Computed values

According to LDA, titanium nitride (TiN) has a cell volume per atom of 9.1 Å^3/atom. Measurements on TiN (Fm-3m) find a volume of 9.51 Å³/atom (diffraction).

At the PBEsol level, AlInGa6N8 (P1) (remark: doubtful: it relaxed to a cell whose proportions differ from the given one's by over 8%) shows a cell volume per atom of 11.7 Å^3/atom.